Computed values

1. In3GaAl2As5P (space group Cm): MS0 mean atomic volume 25 A^3/atom
2. SnCdSeTe (space group P63mc): r²SCAN+rVV10 mean atomic volume 33 A^3/atom
3. GaBAs2 (space group R3m): r2SCAN meta-GGA mean atomic volume 18 A^3/atom
4. SnMoS3Se (space group C2/m): rev-vdW-DF2 mean atomic volume 21 A^3/atom
5. ordered Sb2S0.5Se1.5Te (space group R3m), -1% biaxial strain parallel to (0001): HSE06+D3 mean atomic volume 28 A^3/atom
6. C24H16S2 (space group P21/c), under an applied pressure of 1.5 GPa: HSE06+D3 mean atomic volume 9 A^3/atom; vs measured: C24H16S2 (P21/c) at ambient pressure: volume 10.14 Å³/atom (293 K, diffraction)
7. vanadium disulfide (VS2) (space group P-3m1): r²SCAN+rVV10 mean atomic volume 17 A^3/atom
8. Pb2IrBiO6 (space group R-3): r2SCAN meta-GGA mean atomic volume 14 A^3/atom
9. Cu5Sn4 (space group I4/mmm): r2SCAN meta-GGA mean atomic volume 18 A^3/atom
10. Ta4AuC2As (space group P-6m2): TM mean atomic volume 14 A^3/atom
11. In2Zr2Se3S3 (space group Pm), +1% biaxial strain in the (001) plane: HSE06 hybrid DFT mean atomic volume 25 A^3/atom
12. VF3 (space group Pm-3m), spins parallel: r2SCAN meta-GGA mean atomic volume 14 A^3/atom; vs measured: VF3 (R-3c): volume 12.95 Å³/atom (diffraction)
13. NdNiAl2 (space group Cmcm): DFT (PBEsol) mean atomic volume 18 A^3/atom
14. Mg3Nb6O11 (space group P-3m1), -1.5% biaxial strain parallel to (0001): DFT (PBEsol) mean atomic volume 11 A^3/atom; vs measured: unstrained Mg3Nb6O11 (P-3m1): volume 11.80 Å³/atom (diffraction)
15. HfZn3Ga3 (space group R-3m), -0.5% biaxial strain parallel to (0001): PET-MAD-S 1.6 (machine-learned potential) mean atomic volume 18 A^3/atom
16. W2CoAg (space group Pmm2): DFT (PBEsol) mean atomic volume 14 A^3/atom